Calculated properties

crystal; symmetry; system; theory; remark; calculated band gap [eV]; lab value
In5AlP5Sb; Pmm2; +2% uniaxial strain along [100], other dimensions held; HSE06 hybrid DFT; -; 0.8; -
Cs₂InCl₅; P4/mmm; -0.5% [100] uniaxial strain; MN12-SX; -; 3.8; -
Co2Ni3; Immm; on the lattice of Rh2Ni3; r2SCAN meta-GGA; -; 0.0; -
In2Al2As3Sb; R3m; -; HSE06 hybrid DFT; -; 0.2; -
SrAu₂GeS₂Se₂; P2₁2₁2; 54% unlike-species pairs, P21212 ordering; r2SCAN meta-GGA; doubtful: the cells may differ in a second way, such as a distortion that only some of them made, so their differences needn't come from the stated change; 1.5; -
Ti₂InAl; P4/mmm; (100) plane strained biaxially by +0.8%; HSE06 hybrid DFT; -; 0.0; -
Zr10Cu4InGa; Cmmm; at 15 GPa; vdW-DF3-opt2; -; 0.0; -
Cd5OTe4; I-4m2; -3.6% uniaxial strain along [001], other dimensions held; evGW0@PBEsol; -; 1.2; -
La₂SeO₅; Aem2; -; HSE06+D3(BJ); -; 5.0; -
Ta₄Pd; I4/m; pressurized to 10 GPa; BEEF-vdW; -; 0.0; -
chalcopyrite CuAlTe₂; -; -1.5% [001] uniaxial strain; HSE06 hybrid DFT; -; 2.2; unstrained CuAlTe2 (I-42d): band gap = 2.06 eV
Zn₂GeO₄; R-3; -; r2SCAN+D3(BJ); -; 2.8; band gap = 4.6 eV (willemite)
Ti₄TaAl₅; P4/mmm; (001) plane strained biaxially by +0.8%; r2SCAN meta-GGA; -; 0.0; -
CsPdO₆I; P312; -; HSE06 hybrid DFT; -; 3.2; -
Pt5S8Se2; P-3m1; at 1 GPa; TPSSh; -; 0.7; -
Ru₄Mo₃; I4/mmm; -; GGA-PBEsol; -; 0.0; -